formula, space group, system, experimental value, functional, remark, result
MgY2Zn3, P-3m1, "Sr substituting for Y (site 3 of 3), 1 in 12", -, DFT (r2SCAN), -, density of states within about 0.4 eV of the Fermi level 0.472 states/eV per atom
monoclinic MoCo4, C2/m, -, -, SOGGA, -, magnetic moment 0.84 μB/atom
MgTiPd, P4/nmm, "neutral Pd-on-Ti antisite, 54-atom cell", -, DFT (r2SCAN), -, mean outward shift of the defect site's first shell of neighbours 0.016 Å; largest shift of a host atom 0.188 Å
tetragonal MnAl, P4/mmm, -, "a = 2.773, c = 3.608 Å (powder, synchrotron X-ray diffraction)", DFT-PBEsol, -, lattice constant a 2.729 Å; lattice constant c 3.428 Å
rhombohedral Ga3Al2P4Sb, R3m, -, -, SCAN+rVV10, doubtful: it includes the strain energy of another functional's geometry, formation energy -0.44 eV/atom
(10-10)-oriented hexagonal La2Cu3Ga6 surface, P-62m, 6.6 Å film, -, HISS, -, work function 3.10 eV
(010)-oriented orthorhombic MgY3Ir3Zn2 surface, Amm2, 18.3 Å film, -, hybrid DFT (HSE06), -, calculated band gap 0.00 eV
InSbSnS, R3m, "Ga substituting for In, 1 in 8", -, PET-OMAD-S (machine-learned potential), -, substitution energy -0.02 eV
Ba2Pb2Ta3NbO12, I4mm, -, -, PBEsol+DMFT, -, largest lasting moment of a d shell in the paramagnet 0.618 μB; largest instantaneous moment of a d shell 1.669 μB; mass enhancement of the quasiparticles 1.281
(001)-oriented monoclinic Sr2VN3 surface, C2/c, 18.3 Å film, -, DFT (LDA), -, calculated smallest direct gap 1.575 eV
trigonal Ti4CuAl5, P3m1, "Zn-on-Al substitution (ZnAl) (site 4 of 5), 1 in 20", -, DFT (LDA), -, density of states within about 0.4 eV of the Fermi level 0.819 states/eV per atom
tetragonal TaFePt14, P4/mmm, -, -, HISS, -, largest spin moment on one atom 3.906 μB